| compound | symmetry | system | observed | method | result |
|---|---|---|---|---|---|
| RhCo3 | P-6m2 | pressurized to 20 GPa | - | DFT-PBEsol | magnetization M 0.00 μB/atom |
| CaMg2Sb2 | P-3m1 | constrained to the CaMg2Bi2 lattice | unstrained CaMg2Sb2 (P-3m1): longitudinal speed of sound = 4.33 km/s (polycrystal), transverse speed of sound = 2.716 km/s (polycrystal) | PET-OMAD-S (machine-learned potential) | C44 23.06 GPa; ν_VRH 0.204; polycrystalline longitudinal sound velocity 4.083 km/s; speed of sound (shear waves, polycrystal) 2.489 km/s; θ_D from elastic constants 265.0 K |